Q: What does DFT (LDA) give for barium chloride (BaCl2) (P-3m1)?
A: The volume is 32.2 Å³ per atom.
Experimentally, BaCl2 (Fm-3m) has a volume of 32.95 Å³/atom (diffraction).

Task: estimate the PET-MAD-S 1.6 (machine-learned potential) result for quartz (silicon dioxide) (P3121).
Answer: volume 12.6 Å³ per atom
When it is measured, the volume is 12.55 Å³/atom (diffraction).

Q: What does DFT-PBEsol give for Sc2InAl2N5 (Immm) (P = 6 GPa)?
A: The calculated band gap is 1.28 eV.

Task: estimate the DFT-PBEsol result for ThP2C (R-3m) (constrained to the ThB2C lattice).
Answer: density of states within about 0.4 eV of the Fermi level 0.376 states/eV per atom

Task: estimate the DFT-r2SCAN result for a two-dimensional (2D) nanosheet of GeMoTe3.
Answer: net magnetic moment 0.60 μB per atom

Q: What does PBE0@PBE give for NaOH (Pbcm)?
A: The calculated smallest direct gap is 6.047 eV.

Task: estimate the DFT-r2SCAN result for CaSrHf2O6 (P4/mmm) (remark: doubtful).
Answer: hole mass (harmonic mean over directions) 1.256 m_e

Task: estimate the DFT-PBE result for AlBP2 (R3m).
Answer: formation energy -0.23 eV per atom

Task: estimate the optB88-vdW result for hexagonal pentaniobium trisilicide (P = 8 GPa).
Answer: calculated band gap 0.00 eV
In experiments on Nb5Si3 (I4/mcm) at ambient pressure, the band gap is 0 eV (metallic, no gap).

Task: estimate the MACE-MPA-0+D3(BJ) (machine-learned potential) result for metatelluric acid (H2TeO4) (P212121) (-1.5% (001) biaxial strain).
Answer: volume 11.9 Å³ per atom

Q: What does PET-MAD-S 1.6 (machine-learned potential) give for Sr2TiNbO6 (P4/mmm) (+1% (001) biaxial strain)?
A: The energy relative to the unstrained cell is 2.940 meV/atom and the mean in-plane stress, positive in tension is 3.680 GPa.

Task: estimate the DFT-PBEsol result for CuRu2P2I2 (F-43m) (+1% uniaxial strain along [111]).
Answer: density of states within about 0.4 eV of the Fermi level 0.444 states/eV per atom

Task: estimate the DFT-PBEsol result for B2 cobalt aluminide.
Answer: density of states within about 0.2 eV of the Fermi level 0.417 states/eV per atom, mean Fermi velocity 3.268 10⁵ m/s, shear modulus (Hill average) 118.6 GPa, Young's modulus (Hill average) 295.6 GPa, elastic constant C11 303.2 GPa and elastic constant C12 139.5 GPa
In experiments on CoAl (Pm-3m), the Young's modulus is 300 GPa.

Task: estimate the DFT-PBEsol result for Ti4TaCN4 (Imm2) (remark: doubtful: it includes the strain energy of another functional's geometry).
Answer: formation energy -1.61 eV per atom

Q: What does DFT-r2SCAN give for GeMo2SnTe6 (R3) (-1.5% (0001) biaxial strain)?
A: The net magnetic moment is 0.46 μB per atom.

Q: What does DFT-PBE give for zinc telluride (ZnTe) (+0.5% (001) biaxial strain) (remark: doubtful)?
A: The mean electronic relative permittivity is 9.094 and the long-wavelength refractive index (mean over directions) is 3.016.
In experiments on unstrained ZnTe (cubic, F-43m), the refractive index is 2.719 (at 2000 nm). In experiments on unstrained ZnTe (zincblende, F-43m), the electronic permittivity is 7.3.

Q: What does PET-OMat-S+D3(BJ) (machine-learned potential) give for ZrTiCo2Bi2 (P-4m2)?
A: The lowest optical phonon at the zone centre (negative if imaginary) is 73.60 cm⁻¹.

Q: What does DFT-PBE give for Mg3SSeTe (P3m1) (P = 1 GPa)?
A: The mean electron effective mass is 0.22 electron masses.

Task: estimate the DFT-PBE result for KCoO2 (I-4) (+0.75% (001) biaxial strain).
Answer: strain normal to the (001) plane -1.336 %

Q: What does HSE06@PBE give for Cs2CdSnCl6 (P4/mmm)?
A: The calculated band gap is 0.84 eV.

Q: What does optB88-vdW give for Co4GaGe3 (R3)?
A: The calculated band gap is 0.00 eV.

Task: estimate the PET-OMAD-S (machine-learned potential) result for rutile-type tungsten dioxide (remark: without LO-TO splitting).
Answer: highest zone-center phonon frequency 736 cm⁻¹

Q: What does EAM (force field) give for CoNi2Fe (I-4m2)?
A: The shear modulus (Hill average) is 63.11 GPa, the Young's modulus (Hill average) is 167.4 GPa, the elastic constant C11 is 199.2 GPa, the elastic constant C12 is 137.6 GPa, the elastic constant C13 is 144.6 GPa and the elastic constant C33 is 190.6 GPa.

Task: estimate the MACE-MPA-0+D3(BJ) (machine-learned potential) result for Ce2CdSnO6 (R3).
Answer: lowest optical phonon at the zone centre (negative if imaginary) 64.77 cm⁻¹

Q: What does MACE-MPA-0 (machine-learned potential) give for RbKTe3 (Cmc21)?
A: The lowest optical phonon at the zone centre (negative if imaginary) is 33.46 cm⁻¹.

Q: What does DFT (LDA) give for MnCoNi6 (P4/mmm) (-1.6% (001) biaxial strain)?
A: The net magnetic moment is 1.04 μB per atom.

Q: What does DFT-PBEsol give for CaSrZr2O6 (Amm2)?
A: The calculated smallest direct gap is 3.866 eV.

Task: estimate the Tersoff (force field) result for SiGe (Pmma) (+2.4% (100) biaxial strain).
Answer: volume 22.0 Å³ per atom

Task: estimate the DFT-r2SCAN result for hcp iron (remark: doubtful).
Answer: bulk modulus 320 GPa
When Fe (bcc, Im-3m) is measured, the bulk modulus is 173 GPa.

Q: What does RPBE give for SnZrTi2O8 (Pmm2)?
A: The hole mass (harmonic mean over directions) is 1.182 m_e.

Q: What does DFT-PBE give for tungsten telluride (WTe2) (Pa-3)?
A: The volume is 25.4 Å³ per atom.

Task: estimate the WC result for VNbC2 (Imma) (remark: doubtful: it includes the strain energy of another functional's geometry).
Answer: energy relative to the R-3m order 20.24 meV/atom